First-principles data

compound & space group & method & remark & ω$_{max}$(Γ) [1/cm] & experiment \\
\hline
ScAl$_2$N$_3$ & #156 & PET-OMAD-S (machine-learned potential) & without LO-TO splitting & 765 & - \\
HgZn$_2$S$_3$ & #156 & DFT-PBEsol & without LO-TO splitting & 335 & - \\
hexagonal titanium diboride & - & PET-OMAD-S (machine-learned potential) & without LO-TO splitting & 886 & - \\
Heusler LiPd$_2$Ge & #225 & DFT (LDA) & without LO-TO splitting & 411 & - \\
Cs$_2$AgBiBr$_6$ (caesium silver bismuth bromide) & #225 & DFT-PBEsol & without LO-TO splitting & 175 & highest zone-centre phonon 177.3 cm⁻¹ (single crystal, multi-wavelength Raman spectroscopy) \\
MoAg$_2$ & #71 & EAM (force field) & without LO-TO splitting & 170 & - \\
Pt$_2$CuIn & #123 & MACE-MPA-0 (machine-learned potential) & without LO-TO splitting & 177 & - \\
TiTaSi2 & P4/mmm & MACE-MPA-0 (machine-learned potential) & without LO-TO splitting & 327 & - \\
C15 CaPd$_2$ & - & PET-OMAD-S (machine-learned potential) & without LO-TO splitting & 258 & - \\
ordered Ta$_{0.5}$Nb$_{0.5}$P & #187 & DFT-PBEsol & without LO-TO splitting & 404 & - \\
Ta$_2$CuAl$_5$ & #123 & EAM (force field) & without LO-TO splitting & 311 & - \\
CaCd2Sb2 & P-3m1 & DFT-PBEsol & without LO-TO splitting & 165 & - \\